Simulation summary

## rocksalt strontium monosulfide in Fm3̄m, +2.4% strain applied along the [111] axis
HSE06@PBE results
theoretical E_gap: 3.46 eV
measured: unstrained SrS (Fm-3m): band gap 4.1 eV

## face-centered cubic gold
DFT-PBEsol results
Γ-point frequency of the computational cell's topmost phonon branch: 149.1 cm⁻¹
Poisson's ratio νH in the Hill approximation: 0.434
isotropic aggregate VP: 3.284 km s⁻¹
transverse wave speed cT in a polycrystalline solid: 1.123 km s⁻¹
Debye temperature from elastic constants: 147.9 K
measured: Poisson's ratio 0.42 (hard drawn), longitudinal speed of sound 3240 m/s (293 K, hard-drawn), transverse speed of sound 1.2 km/s (approximate), Debye temperature 170 K (fcc)

## ordered Sc₀.₅In₀.₅N in P4̄m2, uniaxial ε_[001] = +2.4%, ε⊥ = 0
WC results
theoretical E_gap: 1.14 eV

## CsNaS in P4/nmm, at 1.5 GPa
DFT-r2SCAN results
electron effective mass: 0.61 m_0

## GaBAs₂ in P4̄m2
DFT-PBE results
mean atomic volume: 18.6 A^3/atom

## K (elemental potassium) in Im3̄m, -0.8% (110) biaxial strain
MACE-MPA-0 (machine-learned potential) results
mean atomic volume: 74.3 A^3/atom
measured: unstrained K (Im-3m): volume 71.77 Å³/atom (66 K, diffraction)

## Sc6InSnC2 in Fm-3m
PET-OMAD-S (machine-learned potential) results
polycrystalline shear modulus in the Voigt-Reuss-Hill approximation: 85.94 GPa
Young's modulus E in the Hill approximation: 201.2 GPa
Γ-point frequency of the computational cell's topmost phonon branch: 546.2 cm⁻¹
Sc₃InC–Sc₃SnC mixing energy (Pm3̄m endmembers as reference): -14.12 meV atom⁻¹
Poisson's ratio νH in the Hill approximation: 0.170
isotropic aggregate VP: 6.688 km s⁻¹

## zinc-blende CdTe in F-43m, -1.5% uniaxial strain along [001]
DFT-PBEsol results
theoretical density: 5.818 g/cc
avg. NN distance rNN: 2.813 Å
shortest Cd–X distance (X in the first shell): 2.813 Å
maximum distance from Cd to its first-shell neighbors: 2.813 Å
avg. transverse strain εT: 0.612 %
measured: unstrained CdTe (cubic, F-43m): density 5.86 g/cm³